Computed values

According to MACE-MPA-0 (machine-learned potential), HfRh2Fe (space group #123) (remark: not the ground state) has an elastic tensor component C44 of 106.3 GPa, a Poisson's ratio (Voigt–Reuss–Hill average) of 0.334, a polycrystalline longitudinal sound velocity of 5.024 km/s, a transverse elastic wave velocity in the polycrystal of 2.507 km/s and a Debye temperature ΘD from the average sound velocity of 338.7 K.
According to DFT (PBEsol), ZrTeH2 (space group #160) has an elastic tensor component C44 of 39.54 GPa, a Poisson's ratio (Voigt–Reuss–Hill average) of 0.234, a polycrystalline longitudinal sound velocity of 5.121 km/s, a transverse elastic wave velocity in the polycrystal of 3.017 km/s and a Debye temperature ΘD from the average sound velocity of 416.0 K.
At the PET-OMat-S (machine-learned potential) level, W2NiAl3 (space group #166) shows an elastic tensor component C44 of 101.0 GPa, a Poisson's ratio (Voigt–Reuss–Hill average) of 0.242, a polycrystalline longitudinal sound velocity of 5.655 km/s, a transverse elastic wave velocity in the polycrystal of 3.298 km/s and a Debye temperature ΘD from the average sound velocity of 452.2 K.
According to hybrid DFT (HSE06), TiMoNiAl (space group #216) has an elastic tensor component C44 of 50.92 GPa, a Poisson's ratio (Voigt–Reuss–Hill average) of 0.354, a polycrystalline longitudinal sound velocity of 5.996 km/s, a transverse elastic wave velocity in the polycrystal of 2.849 km/s and a Debye temperature ΘD from the average sound velocity of 396.9 K.
At the MACE-MPA-0 (machine-learned potential) level, ScZrRuAu (space group #99) shows an elastic tensor component C44 of 41.81 GPa, a Poisson's ratio (Voigt–Reuss–Hill average) of 0.352, a polycrystalline longitudinal sound velocity of 4.207 km/s, a transverse elastic wave velocity in the polycrystal of 2.011 km/s and a Debye temperature ΘD from the average sound velocity of 254.3 K.
According to PET-OMAD-S (machine-learned potential), CdAlSbS (space group R3m) has an elastic tensor component C44 of 17.54 GPa, a Poisson's ratio (Voigt–Reuss–Hill average) of 0.323, a polycrystalline longitudinal sound velocity of 4.202 km/s, a transverse elastic wave velocity in the polycrystal of 2.150 km/s and a Debye temperature ΘD from the average sound velocity of 239.8 K.
At the DFT (r2SCAN) level, CaAg2In (space group #225) shows an elastic tensor component C44 of 27.01 GPa, a Poisson's ratio (Voigt–Reuss–Hill average) of 0.359, a polycrystalline longitudinal sound velocity of 3.482 km/s, a transverse elastic wave velocity in the polycrystal of 1.632 km/s and a Debye temperature ΘD from the average sound velocity of 196.6 K.
According to DFT (PBEsol), WMo5Pt2 (space group P-4m2) has an elastic tensor component C44 of 56.78 GPa, a Poisson's ratio (Voigt–Reuss–Hill average) of 0.354, a polycrystalline longitudinal sound velocity of 5.433 km/s, a transverse elastic wave velocity in the polycrystal of 2.585 km/s and a Debye temperature ΘD from the average sound velocity of 349.0 K.
Experimentally, Ba (Im-3m) has a C44 of 10 GPa (bcc), a Poisson's ratio of 0.276 (bcc (A2)), a longitudinal speed of sound of 2080 m/s (295 K), a transverse speed of sound of 1.28 km/s and a Debye temperature of 110 K (low temperature). According to DFT (r2SCAN), Ba (space group Im-3m) has an elastic tensor component C44 of 9.37 GPa, a Poisson's ratio (Voigt–Reuss–Hill average) of 0.210, a polycrystalline longitudinal sound velocity of 2.185 km/s, a transverse elastic wave velocity in the polycrystal of 1.323 km/s and a Debye temperature ΘD from the average sound velocity of 108.3 K.
According to optB88-vdW, ScAg2Zn (space group #225) has an elastic tensor component C44 of 45.75 GPa and a Poisson's ratio (Voigt–Reuss–Hill average) of 0.376.
At the PET-OMat-S (machine-learned potential) level, HfCuAl2 (space group P4/mmm) shows an elastic tensor component C44 of 83.30 GPa, a Poisson's ratio (Voigt–Reuss–Hill average) of 0.257, a polycrystalline longitudinal sound velocity of 5.111 km/s, a transverse elastic wave velocity in the polycrystal of 2.922 km/s and a Debye temperature ΘD from the average sound velocity of 382.6 K.
According to MACE-MPA-0 (machine-learned potential), Ir2Al2Ge (space group #164) has an elastic tensor component C44 of 88.61 GPa, a Poisson's ratio (Voigt–Reuss–Hill average) of 0.330, a polycrystalline longitudinal sound velocity of 5.117 km/s, a transverse elastic wave velocity in the polycrystal of 2.579 km/s and a Debye temperature ΘD from the average sound velocity of 342.3 K.
According to MACE-MPA-0 (machine-learned potential), SrB2C2 (space group P4/mbm) has an elastic tensor component C44 of 51.96 GPa, a Poisson's ratio (Voigt–Reuss–Hill average) of 0.255, a polycrystalline longitudinal sound velocity of 8.065 km/s, a transverse elastic wave velocity in the polycrystal of 4.625 km/s and a Debye temperature ΘD from the average sound velocity of 675.1 K.
At the MACE-MPA-0 (machine-learned potential) level, BeOsPb (space group #107) shows an elastic tensor component C44 of 29.42 GPa, a Poisson's ratio (Voigt–Reuss–Hill average) of 0.296, a polycrystalline longitudinal sound velocity of 3.591 km/s, a transverse elastic wave velocity in the polycrystal of 1.933 km/s and a Debye temperature ΘD from the average sound velocity of 252.5 K.
At the SevenNet-0 (machine-learned potential) level, MoNiCu (space group #187) shows an elastic tensor component C44 of 46.30 GPa, a Poisson's ratio (Voigt–Reuss–Hill average) of 0.368, a polycrystalline longitudinal sound velocity of 5.544 km/s, a transverse elastic wave velocity in the polycrystal of 2.536 km/s and a Debye temperature ΘD from the average sound velocity of 363.6 K.
According to PET-OMat-S (machine-learned potential), InNiSn (space group #131) has an elastic tensor component C44 of 12.58 GPa, a Poisson's ratio (Voigt–Reuss–Hill average) of 0.371, a polycrystalline longitudinal sound velocity of 3.621 km/s, a transverse elastic wave velocity in the polycrystal of 1.640 km/s and a Debye temperature ΘD from the average sound velocity of 201.1 K.